## TaAu3 (P-6m2, #187)
PET-OMat-S (machine-learned potential) results
elastic stiffness constant C44: 36.26 GPa
Voigt-Reuss-Hill Poisson ratio ν_VRH: 0.406
polycrystalline longitudinal sound velocity: 3.254 km/s
S-wave velocity of the polycrystalline material: 1.298 km/s
ΘD (elastic): 166.8 K

## MoCrGaC (P-3m1, #164)
GGA-PBEsol results
calculated energy gap: 0.00 eV

## Ba2BiBr (R-3m, #166)
GGA-PBEsol results
G_Hill: 12.39 GPa
VRH Young's modulus: 31.25 GPa
elastic stiffness constant C11: 43.83 GPa
elastic stiffness constant C12: 15.63 GPa
elastic stiffness constant C13: 16.45 GPa

## AlGeTaO6 (P4_2nm, #102)
r²SCAN results
electron band mass: 0.75 mₑ

## C30H32N2O2 (P-1), at 4 GPa
r²SCAN+D4 results
calculated energy gap: 0.72 eV

## Ba2PbO2S2 (P21/m), on the lattice of Ba2GeO2S2
evGW0@r²SCAN results
calculated minimum direct band gap: 2.351 eV

## chalcopyrite zinc tin phosphide
B3LYP results
calculated minimum direct band gap: 1.943 eV
optical transition energy (median): 5.077 eV
experiment: band gap = 1.68 eV

## Ge4SSe6Te (P3m1, #156)
r²SCAN+SOC results
remark: doubtful: it includes the strain energy of another functional's geometry
ΔHf: -0.12 eV atom⁻¹